Crystal  Symmetry  Case  Method  Result  measured
CuGeAsSe  R3m  -  r²SCAN+rVV10  density 5.61 g/cm3; energy relative to competing phases -4 meV/atom; cohesive energy Ec 3.67 eV per atom; total DOS at the Fermi energy 0.12 per eV per atom  -
Er-Hg-In compound ErHgIn2  Cmcm  -  r²SCAN+rVV10  elongation of the Wulff polyhedron 1.05; particle flatness (Wulff model) 1.07; fraction of the Wulff shape covered by the predominant {hkl} family 24 %; average surface energy of the equilibrium crystal shape 0.96 J m-2; formation energy of a 5 nm nanoparticle -0.276 eV per atom; sphericity of the Wulff shape 0.96  -
Cs3In2Bi2  Immm  -  r²SCAN+rVV10  cell volume per atom 46.6 Å³ per atom  -
La6GeSb2  Amm2  -  r²SCAN+rVV10  density 6.63 g/cm3; energy relative to competing phases 14 meV/atom; cohesive energy Ec 4.86 eV per atom; total DOS at the Fermi energy 0.49 per eV per atom  -
hcp Ni  P6_3/mmc  interstitial chlorine (Cl_i)  DFT-r2SCAN  single-atom chlorine binding energy in the host -3.74 eV; effective volume of one added chlorine atom 20.3 Å3; change in the cell's net magnetic moment due to a single chlorine interstitial -1.05 μB  -
CaPo  Fm-3m  -  a search for surface states (r²SCAN+rVV10)  calculated extent of unoccupied surface states into the band gap 0.00 eV; calculated intrusion of filled surface bands into the bulk gap 0.00 eV; calculated total in-gap energy width of surface states 0.00 eV  -
ScCo3C (scandium cobalt carbide)  Pm-3m  -  r²SCAN+rVV10  density 6.96 g/cm3; energy relative to competing phases 86 meV/atom; cohesive energy Ec 5.56 eV per atom; total DOS at the Fermi energy 0.44 per eV per atom  -
Ca3Mn2O7 (calcium manganese oxide)  Cmc2_1  -  DFT-HSE06  cell volume per atom 11.0 Å³ per atom  volume = 11.10 Å³/atom (298 K, diffraction)